First-principles data

Cd8S4Te3Se (P3m1)
functional: r²SCANh
calculated maximum bandgap in the neighbourhood of the Fermi energy: 1.114 eV
calculated energy gap between occupied and unoccupied states: 1.114 eV

WTaN2(100) (Pmn21), film thickness 9.2 Å
functional: PBEsol
mean nearest-neighbour distance: 1.970 Å
film thickness (nucleus to nucleus): 7.929 Å
shortest interatomic contact: 1.895 Å

Ti2GeO6 (C2)
functional: PBE
average distance between Ge and its 4 nearest neighbours: 1.761 Å
average distance between Ti and its 4 nearest neighbours: 1.821 Å

Ba3SrNb2O9 (P-3m1), Ta substituting for Nb, 1 in 4
functional: PBE0@PBE
calculated maximum bandgap in the neighbourhood of the Fermi energy: 5.625 eV
calculated energy gap between occupied and unoccupied states: 5.625 eV

TiNbGe2 (Cmmm), (010) surface, 7.0 Å film
functional: PBE
density of states within about 0.2 eV of the Fermi energy: 0.755 states/eV per atom

Fe2Ni (P-3m1), (10-10) surface, 10.1 Å film
functional: LDA
vacuum work function: 4.61 eV

Ag3TlSe2 (C2/m)
functional: r2SCAN
E_f: -0.23 eV per atom
experimental value: Ag3TlSe2 (phase not stated): formation enthalpy = -113.5 kJ/mol, or -0.1961 eV/atom (298 K, EMF)

MgO, thin (110)-oriented layer, approximately 8 Å thick, with Cu on the outermost Mg sites
functional: LDA
density of states within about 0.2 eV of the Fermi energy: 0.476 states/eV per atom

Pt3Se2S4, isolated sheet
functional: PBE
CBM depth below vacuum: 4.46 eV

GaS (R3m), isolated sheet, 1L
functional: PBE0@PBE
calculated lowest direct bandgap: 4.325 eV
experimental value: bulk GaS (P63/mmc): smallest direct gap = 2.83 eV (single crystal, 298 K, E0 reflection peak at zone centre, possibly excitonic, same for both polarizations)

ordered CuI0.5Br0.5 (P-4m2)
functional: PBE0
remark: doubtful: it includes the strain energy of another functional's geometry
mixing energy relative to CuI and CuBr in the F-43m structure: 9.260 meV per atom

Zn3CdS2Se2 (P3m1)
functional: r2SCAN
me*: 0.14 m₀

GeSn2N4 (P21/m)
functional: r2SCAN
me*: 0.15 m₀

Ga3PAs2(11-20) (P3m1), film thickness 3.9 Å
functional: PBE
calculated lowest direct bandgap: 1.841 eV

RuMgN2 (R3m), neutral H interstitial, 28-atom supercell
functional: PBE
density of states within about 0.4 eV of the Fermi energy: 0.502 states/eV per atom

ordered W0.5Mo0.5Se2, isolated sheet
functional: LAK
E_vac − E_VBM: 5.34 eV

RhIr3O8 (P2/m), neutral O vacancy (site 2 of 4), 24-atom cell, from the pure elements
functional: MACE-MPA-0 (machine-learned potential)
defect formation enthalpy ΔHf: 3.56 eV

ZrSeTe (P3m1), isolated sheet, 3-layer stack
functional: PBE+D3(BJ)
cleavage energy: 0.51 J m-2

Föppl-structure LiO
functional: MACE-MPA-0 (machine-learned potential)
volume: 8.7 Å³ per atom
experimental value: volume = 8.37 Å³/atom (diffraction)

hexagonal La2O3(11-20), film thickness 9.8 Å
functional: PBEsol
γ_surf: 1.10 J m-2

L10 PtCo (P4/mmm), neutral Pt vacancy defect, 32-atom supercell, Co-rich conditions
functional: PBEsol
defect formation enthalpy ΔHf: 2.22 eV

HfSnO4 (Cmmm)
functional: r2SCAN
E_f: -2.81 eV per atom

umangite (Cu3Se2)
functional: optB88-vdW
density of states within about 0.2 eV of the Fermi energy: 0.848 states/eV per atom

CdSiN2 (R3m), neutral Cd vacancy defect, 28-atom cell, chemical potentials of the pure elements
functional: MACE-MPA-0 (machine-learned potential)
defect formation enthalpy ΔHf: 1.22 eV